Calculated properties

Task: estimate the GGA-PBEsol result for D019 Ti3Ga ((0001)-plane biaxial strain: -1.5%).
Answer: unit-cell parameter a 5.536 angstrom, c-axis lattice parameter 4.634 angstrom, theoretical density 5.761 g/cm3, mean NN distance 2.724 angstrom, minimum first-shell distance around Ga 2.768 angstrom and longest Ga–neighbour distance in the first coordination sphere 2.796 angstrom
When unstrained Ti3Ga (P63/mmc) is measured, a = 5.742, c = 4.635 Å (diffraction).

Q: What does GGA-PBEsol give for BaSrRu2O6 (Amm2)?
A: The unit-cell parameter a is 7.454 angstrom, the length of lattice vector b is 3.242 angstrom, the c-axis lattice parameter is 10.30 angstrom, the theoretical density is 6.980 g/cm3, the mean NN distance is 2.105 angstrom and the minimum first-shell distance around Ru is 1.930 angstrom.

Task: estimate the GGA-PBE result for CuAlSiSe4 (I-4, tetragonal) ((001)-plane biaxial strain: +1.5%).
Answer: unit-cell parameter a 5.603 angstrom, c-axis lattice parameter 10.55 angstrom, theoretical density 4.354 g/cm3, mean NN distance 2.364 angstrom, minimum first-shell distance around Se 2.328 angstrom and longest Se–neighbour distance in the first coordination sphere 2.476 angstrom
In the lab, unstrained CuAlSiSe4 (tetragonal) shows a density of 4.23 g/cm³.

Q: What does GGA-PBEsol give for K2TaVO6 (Amm2, orthorhombic) ((001)-plane biaxial strain: -0.75%)?
A: The unit-cell parameter a is 7.536 angstrom, the length of lattice vector b is 5.612 angstrom, the c-axis lattice parameter is 5.757 angstrom, the theoretical density is 5.540 g/cm3, the mean NN distance is 1.991 angstrom and the minimum first-shell distance around K is 2.698 angstrom.